DFT results

formula; symmetry; functional; volume [Å³/atom]; experimental value
BaYLiSe3; P21/m; r2SCAN; 28.0; -
pyrite-type PdAs2; -; PBEsol; 17.9; volume = 17.87 Å³/atom (diffraction)